Calculated properties

Q: What does revPBE give for phi-AgIn2 [I4/mcm]?
A: The V/N is 24 A^3/atom.
Experimentally, it has a volume of 22.17 Å³/atom (diffraction).

Q: What does PBE0@PBE give for AlB2N3 [I-4m2]?
A: The calculated min. direct gap is 5.671 eV.

Q: What does PW91 give for Hf2TiCN2 [P-3m1] (in the unit cell of Hf2ZrCN2)?
A: The density of states within about 0.2 eV of the Fermi energy is 0.369 states/eV per atom.

Q: What does PBEsol give for gallium tribromide (GaBr3) [R-3c]?
A: The V/N is 25 A^3/atom.
Measurements on GaBr3 (P21/c) find a volume of 32.76 Å³/atom (diffraction).

Q: What does r2SCAN give for Ti2Cd [I4/mmm] (in the unit cell of Ti2Pd)?
A: The density of states within about 0.2 eV of the Fermi energy is 0.728 states/eV per atom, the average band velocity magnitude at EF is 3.306 10⁵ m/s, the isotropically averaged Drude plasma energy is 3.924 eV, the basal-plane Drude plasma energy ħω_p is 4.392 eV, the free-carrier plasma energy in the c direction is 2.760 eV and the product of resistivity and electron mean free path, averaged over directions is 12.41 10⁻¹⁶ Ω m².

Task: estimate the PBE0@PBE result for AlB3N4 [P-4m2] ((100) plane strained biaxially by -1.5%).
Answer: calculated energy gap 5.2 eV

Q: What does HSE06@PBE give for AlBN2 [Pmc21]?
A: The calculated energy gap is 5.4 eV.

Q: What does SCAN give for Ba4Se3O [Pm-3m]?
A: The electron effective mass is 0.40 m0.